Computed values

YTaC2 (R-3m); LDA; cell volume per atom: 12.6 Å3/atom
HfTi2Si3C6 (Cm); PET-OMAD-S (machine-learned potential); cell volume per atom: 12.1 Å3/atom
CuSn4AuBi4 (C2); PET-OMAD-S (machine-learned potential); cell volume per atom: 26.3 Å3/atom
vanadium nitride (VN) (P6_3/mmc); MACE-MPA-0 (machine-learned potential); cell volume per atom: 8.9 Å3/atom [experimental value: VN (Fm-3m): volume = 8.79 Å³/atom (diffraction)]
mercury telluride (HgTe) (F-43m); r²SCAN; cell volume per atom: 35.5 Å3/atom [experimental value: volume = 34.01 Å³/atom (diffraction)]
Sr2ZrTiO6 (I4/m); PET-OMat-S (machine-learned potential); cell volume per atom: 13.2 Å3/atom
V2MoRu (Fm-3m); PET-OMat-S (machine-learned potential); cell volume per atom: 14.0 Å3/atom
Tl3NSeS2 (Cm); GGA-PBE; cell volume per atom: 26.5 Å3/atom
SnWO5 (Pmc21); PET-OMAD-S (machine-learned potential); cell volume per atom: 15.8 Å3/atom
tungsten (W) (Im-3m); GGA-PBE; cell volume per atom: 16.1 Å3/atom [experimental value: volume = 15.85 Å³/atom (298 K, diffraction)]
Bi3SbSe2Te4 (Pm); PBE+D3(BJ); cell volume per atom: 31.3 Å3/atom
Cd4HgTeSe4 (Cm); Stillinger-Weber (force field); cell volume per atom: 28.9 Å3/atom
ordered In0.5Ga0.5Se (P-3m1); MACE-MPA-0+D3(BJ) (machine-learned potential); cell volume per atom: 27.5 Å3/atom
MgTaNbO6 (P-42_1m); MACE-MPA-0 (machine-learned potential); cell volume per atom: 11.8 Å3/atom
Sr2HfRuO6 (P4/mmm); MACE-MPA-0 (machine-learned potential); cell volume per atom: 13.5 Å3/atom
ordered AlP0.2As0.8 (R3m); GGA-PBE; cell volume per atom: 23.0 Å3/atom
HfTaSi2 (R-3m); GGA-PBEsol; cell volume per atom: 17.5 Å3/atom
Si4CSn3 (Pm); GFN1-xTB (tight binding); cell volume per atom: 21.2 Å3/atom
Si3GeO8 (C2/m); LDA; cell volume per atom: 8.1 Å3/atom
Cd6ZnHgSe8 (P1); r²SCAN; cell volume per atom: 28.2 Å3/atom
ordered Sc0.5Al0.5N (R-3m); PET-OMat-S (machine-learned potential); cell volume per atom: 10.0 Å3/atom
MgZn3O4 (P3m1); MACE-MPA-0 (machine-learned potential); cell volume per atom: 12.3 Å3/atom
FeCoPtNi (R3m); PET-OMat-S (machine-learned potential); cell volume per atom: 12.6 Å3/atom
NbVAs4 (Cm); PET-OMat-S (machine-learned potential); cell volume per atom: 17.4 Å3/atom